With GGA-PBEsol, we obtain for Cs4Au2BiSb (Amm2) (remark: doubtful) a static permittivity of 13.3.
With r²SCAN, we obtain for argutite (germanium oxide) (+2% axial strain in the [110] direction) a static permittivity of 14.1. Experimentally, unstrained GeO2 (P42/mnm) has a static permittivity of 14.5 (single crystal, in the basal plane, infrared reflectance).
With r²SCAN, we obtain for SrScInO4 (Cmc21) a static permittivity of 18.9.
With GGA-PBEsol, we obtain for Sr4As2HBr (R-3m) a static permittivity of 19.0.